DFT results

| Crystal | Symmetry | System | Theory | Remark | ω_max(Γ) [cm⁻¹] | measured |
|---|---|---|---|---|---|---|
| Mo2WTaSe8 | Cm | - | GFN1-xTB (tight binding) | without LO-TO splitting | 298 | - |
| HfS2 | - | 2D form, fixed PtS2 cell | DFT (PBEsol) | without LO-TO splitting | 335 | - |
| CoScH2 | Pmmm | - | PET-OMat-S (machine-learned potential) | without LO-TO splitting | 1509 | - |
| Pb3CdTeSe3 | Cm | fixed Pb3GeTeSe3 cell | DFT (PBE) | without LO-TO splitting | 147 | - |
| AlScN2 | P4/mmm | - | DFT-LDA | without LO-TO splitting | 647 | - |
| CaLaAlO4 | I4mm | - | DFT (PBEsol) | without LO-TO splitting | 730 | - |
| CdI2-type RhTe2 | - | - | PET-MAD-S 1.6 (machine-learned potential) | without LO-TO splitting | 178 | - |
| CaF2 | Fm-3m | +2% biaxial strain in the (001) plane, other dimensions held | DFT (PBE) | without LO-TO splitting | 301 | unstrained CaF2 (fluorite, Fm-3m): highest zone-centre phonon 320 cm⁻¹ (Raman spectroscopy) |
| HgPbSTe | R3m | - | r2SCAN meta-GGA | doubtful: this method may have relaxed the cell to another structure than the given one; without LO-TO splitting | 182 | - |
| fluorite-type CoSi2 | - | - | GFN1-xTB (tight binding) | without LO-TO splitting | 336 | - |
| AgRbCl2 | P-3m1 | - | DFT (PBEsol) | without LO-TO splitting | 184 | - |
| EuGe2-type CaSi2 | P-3m1 | biaxially strained by -2.25% in the (11-20) plane | DFT-LDA | without LO-TO splitting | 465 | unstrained CaSi2 (layered Zintl phase, R-3m): highest zone-centre phonon 415 cm⁻¹ (powder, Raman spectroscopy) |